Simulation summary

compound, space group, system, functional, remark, result, measured
YZrAs, -, "(100) film, about 8 Å thick (on the ordered crystal's own axes), with Tb for the outermost Y", DFT (PBEsol), -, net spin moment 1.1 Bohr magnetons per atom, -
Cr2Ti3CN4, R3m, "Sn substituting for Ti (site 3 of 3), 1 in 12", SevenNet-l3i5 (machine-learned potential), -, energy of substitution 5.3 eV, -
Ti5GeSi2, Fmmm, "N_{i}⁰ defect, 32-atom cell", DFT (r2SCAN), -, D(E) averaged from about 0.4 eV below to about 0.4 eV above EF 0.870 states/eV per atom, -
La2CuSn4, Pm, -, DFT (r2SCAN), -, atomic volume 27 A^3/atom, -
Ti4Co7Ge6, Im-3m, "Zn_{Ge} defect, 1 in 12", HSEsol, -, D(E) averaged from about 0.4 eV below to about 0.4 eV above EF 0.133 states/eV per atom, -
cadmium(II) telluride, Pbca, "(010)-oriented surface, 9.2 Å film", hybrid DFT (HSE06), -, E_surf 0.1 J m⁻², -
Sr5CaZn4Ga2, P3m1, -, DFT (r2SCAN), -, mass density 4.281 g/cm³; average distance from each atom to its closest neighbor 3.281 Å; lattice parameter a 5.429 Å; c-axis lattice parameter 13.36 Å; average bond length from Ca to its 8 closest atoms 3.303 Å; average bond length from Sr to its 8 closest atoms 3.335 Å, -
sillimanite (Al2SiO5), -, "Pt_{Al} defect (6-fold site), 1 in 8", DFT (PBEsol), doubtful, calculated largest eigenvalue gap in the neighborhood of the Fermi level 1.093 eV, "undoped Al2SiO5 (Pnma): band gap = 9.1 eV (single crystal, XPS valence edge plus core-level electron energy loss onset)"
NbRuCu, I4mm, -, DFT (PBEsol), -, second-order elastic constant C13 158.6 GPa; second-order elastic constant C33 363.9 GPa; second-order elastic constant C44 79.44 GPa; polycrystalline Poisson's ratio ν (Hill average) 0.374, -
CuAl7, P4/mmm, "Au_{Cu} defect, 1 in 4", DFT (r2SCAN), doubtful, D(E) averaged from about 0.4 eV below to about 0.4 eV above EF 0.328 states/eV per atom, -
Sc6Ag5Cu, Immm, "O_{i}⁰ defect, 24-atom cell", N12, -, D(E) averaged from about 0.4 eV below to about 0.4 eV above EF 0.903 states/eV per atom, -
TlTaSe3, Pnma, "(010)-oriented surface, 5.4 Å film", DFT (r2SCAN), -, E_vac − E_CBM 4.9 eV, -
MgCdZn2Te4, Pm, "Zn_{Cd}⁰ defect, 32-atom cell, from the pure elements", hybrid DFT (HSE06), doubtful: it includes the strain energy of another functional's geometry, energy of formation -0.1 eV, -
Sc3CP, Cmcm, "(110) surface, 10.0 Å film", hybrid DFT (HSE06), doubtful: it includes the strain energy of another functional's geometry, E_surf 1.7 J m⁻², -
KAgF6, R-3m, -, hybrid DFT (HSE06), -, formation enthalpy -1.2 eV per atom, -
ZrTiSi, -, "(001)-cut slab, about 7 Å thick (on the ordered crystal's own axes)", PBEsol+SOC, -, calculated band gap 0.0 eV, -
Ca3STe2, P6_3/mmc, "Te_{S}⁰ defect, 36-atom cell", AM05, -, calculated largest eigenvalue gap in the neighborhood of the Fermi level 1.493 eV; calculated HOMO-LUMO gap 1.493 eV, -
CuPtSb, Cmce, "(010)-oriented surface, 12.0 Å film", hybrid DFT (HSE06), -, vacuum work function 4.8 eV, -
HfMoSn2Se8, C2/m, "sheet, 2 layers", HSE12s, not the ground state, calculated band gap 0.0 eV, -
tricopper silicide, Pm-3m, -, DFT (PBEsol), -, atomic volume 12 A^3/atom, -
Au2GeBi2, P-1, "(110) surface, 7.7 Å film", PBEsol+D3(BJ), -, D(E) averaged from about 0.2 eV below to about 0.2 eV above EF 0.400 states/eV per atom, -
La6PAs5, C2/m, "(010)-oriented surface, 6.5 Å film", DFT (PBEsol), -, vacuum work function 3.4 eV, -
Rb2AgNbS4, Fddd, "(010)-oriented surface, 10.1 Å film", rev-vdW-DF2, -, E_vac − E_CBM 3.6 eV, -
Mg2Cr2O7, -, "(110)-cut slab, about 15 Å thick (on the ordered crystal's own axes), with Se for the outermost O", DFT (PBEsol), -, E_vac − E_VBM 5.3 eV, -